Simulation summary

At the DFT (r2SCAN) level, ordered Cd<sub>0.2</sub>Mg<sub>0.8</sub>S<sub>0.6</sub>Se<sub>0.4</sub> (R3m) shows a m<sub>e</sub>* of 0.26 m0.
At the optB88-vdW level, ordered W<sub>0.5</sub>Mo<sub>0.5</sub>S<sub>0.75</sub>Se<sub>1.25</sub> (Cm) shows a hole eff. mass (directional harmonic avg.) of 0.841 m0.
In the lab, unstrained ScPb2NbO6 (alloy, Pm-3m) shows a band gap of 3.2 eV (optical absorption edge). At the WC level, ScPb2NbO6 (Pmm2) (+4.5% shear strain between [010] and [001]) (remark: doubtful: the cells may differ in a second way, such as a distortion that only some of them made, so their differences needn't come from the stated change) shows a computed band gap E<sub>g</sub> of 2.36 eV.
According to DFT (PBE), LaLuAl<sub>2</sub>O<sub>6</sub> (R32) (+3% biaxial strain parallel to (0001)) has an out-of-plane strain normal to (0001) of -1.337 %.
According to PET-OMat-S (machine-learned potential), Fe<sub>3</sub>Co<sub>2</sub>Pd (Cmmm) has a cell volume per atom of 12.4 Å³ per atom.
At the DFT (LDA) level, ordered Ge<sub>0.5</sub>Si<sub>0.5</sub>O<sub>2</sub> (Pc) (+3% biaxial strain parallel to (001)) shows a m<sub>e</sub>* of 0.54 m0.
In experiments on CuScO2 (P63/mmc), a = 3.223, c = 11.413 Å (delafossite, 2H). At the DFT (PBEsol) level, 2H-CuScO<sub>2</sub> (P6<sub>3</sub>/mmc) shows a density of 4.626 g cm⁻³, a mean nearest-neighbor separation of 1.890 angstrom, a unit-cell edge length a of 3.208 angstrom, a cell parameter along the c axis of 11.32 angstrom and a mean distance d<sub>avg</sub> of the 6 nearest atoms from the Sc site of 2.111 angstrom.
At the DFT (r2SCAN) level, TaIrCo2 (P4/mmm) shows a unit-cell edge length a of 3.732 angstrom, a cell parameter along the c axis of 3.698 angstrom, a density of 15.83 g cm⁻³ and a mean nearest-neighbor separation of 2.627 angstrom.
In the lab, FeF3 (D0_12, R-3c) shows a density of 3.52 g/cm³. At the DFT (PBEsol) level, FeF3 (Pm-3m) shows a unit-cell edge length a of 3.861 angstrom, a density of 3.255 g cm⁻³, a mean nearest-neighbor separation of 1.931 angstrom, a shortest Fe–neighbor distance in the first coordination shell of 1.931 angstrom and a longest center-to-vertex distance in the Fe coordination polyhedron of 1.931 angstrom.
At the hybrid DFT (HSE06) level, AsPN2Cl4 (Cm) shows a computed band gap E<sub>g</sub> of 4.08 eV.
According to HSE06@PBE, ordered ZnGe<sub>0.5</sub>Si<sub>0.5</sub>N<sub>2</sub> (P2<sub>1</sub>) has a computed band gap E<sub>g</sub> of 4.18 eV.
At the DFT (LDA) level, B2 NiAl (under 4.5 GPa) shows an electronic DOS in a window of about ±0.2 eV centered on the Fermi energy of 0.388 states/eV per atom and an average v<sub>F</sub> of 7.324 10⁵ m/s.